Computed values

Li2BeGeS4 (C2221) | r2SCAN meta-GGA | V/N 19.0 Å^3/atom
TiTeS (P3m1) | r2SCAN+rVV10 | V/N 23.4 Å^3/atom
trigonal calcium magnesium copper antimonide Ca3Mg2Cu2Sb4 (P-3m1, no. 164) | r2SCAN meta-GGA | V/N 25.5 Å^3/atom
rhombohedral erbium lutetium telluride ErLuTe2 (R-3m, no. 166) | GGA-PBEsol | V/N 26.7 Å^3/atom
scheelite-type zirconium germanate | HSE06 hybrid DFT | V/N 10.4 Å^3/atom [experiment: volume = 10.41 Å³/atom (diffraction)]
hexagonal titanium mercury boride Ti5HgB8 (P-6m2, no. 187) | r2SCAN meta-GGA | V/N 10.0 Å^3/atom
Nb5B4N2 (Immm) | r2SCAN meta-GGA | V/N 10.5 Å^3/atom
rhombohedral MgSc3B4N2 (R-3m, no. 166) | r2SCAN meta-GGA | V/N 10.5 Å^3/atom
trigonal GaSeCl (P3m1, no. 156) | r2SCAN+rVV10 | V/N 25.7 Å^3/atom
Sr2PdTiO5 (Cmcm) | r2SCAN meta-GGA | V/N 13.1 Å^3/atom
orthorhombic RuO2H (Pmn21, no. 31) | r2SCAN meta-GGA | V/N 8.4 Å^3/atom
tetragonal Ba2RbSiO4F (I4/mcm, no. 140) | r2SCAN meta-GGA | V/N 17.0 Å^3/atom
Ti3Sn11O7 (P1) | r2SCAN meta-GGA | V/N 23.4 Å^3/atom
tetragonal Nb5NiAl2 intermetallic (I4/mcm, no. 140) | GGA-PBEsol | V/N 16.2 Å^3/atom
cubic titanium ruthenium telluride TiRuTe (F-43m, no. 216) | r2SCAN meta-GGA | V/N 18.9 Å^3/atom
NiBe6 (R-3) | r2SCAN meta-GGA | V/N 8.2 Å^3/atom
hexagonal ZrAt2 (P63/mmc, no. 194) | HSE06+D3 | V/N 30.6 Å^3/atom
orthorhombic potassium sodium gallium antimonide KNaGa2Sb8 (Pmn21, no. 31) | r2SCAN+rVV10 | V/N 31.3 Å^3/atom
tetragonal Au18Mg16La6Sr2Ba5Te13 (P4/mmm, no. 123) | r2SCAN meta-GGA | V/N 26.6 Å^3/atom
cubic TbCu2Al intermetallic (Fm-3m, no. 225) | r2SCAN meta-GGA | V/N 16.5 Å^3/atom
cubic calcium cerium oxide Ca6CeO8 (Fm-3m, no. 225) | HSE06 hybrid DFT | V/N 15.1 Å^3/atom
triclinic TlAsS2 (P-1, no. 2) | r2SCAN meta-GGA | V/N 27.6 Å^3/atom [experiment: TlAsS2 (P21/c): volume = 25.73 Å³/atom (diffraction)]
monoclinic cesium thallium copper oxide Cs2TlCuO2 (C2/c, no. 15) | r2SCAN+U | V/N 27.1 Å^3/atom
LaGdCuTiO6 (P-1) | r2SCAN+U | V/N 12.0 Å^3/atom
monoclinic MgSrLiNaF6 (Pc, no. 7) | r2SCAN meta-GGA | V/N 11.7 Å^3/atom
TlIn3F6 (P4/mmm) | r2SCAN+rVV10 | V/N 17.5 Å^3/atom
orthorhombic Zn2SiO4 (zinc silicate) (Pbca, no. 61) | HSE06 hybrid DFT | V/N 11.7 Å^3/atom [experiment: Zn2SiO4 (R-3): volume = 12.42 Å³/atom (diffraction)]
monoclinic (NO)(PF6) (nitrosonium hexafluorophosphate) (Cc, no. 9) | r2SCAN+rVV10 | V/N 11.4 Å^3/atom
Cd2Ge2AsP3 (P2221) | r2SCAN meta-GGA | V/N 23.1 Å^3/atom
orthorhombic RuIn2 intermetallic (Fddd, no. 70) | r2SCAN+rVV10 | V/N 18.1 Å^3/atom
orthorhombic V2SiO5 (Fddd, no. 70) | r2SCAN+U | V/N 11.2 Å^3/atom
tetragonal calcium magnesium titanium oxide CaMg30TiO32 (P4/mmm, no. 123) | r2SCAN+U | V/N 9.5 Å^3/atom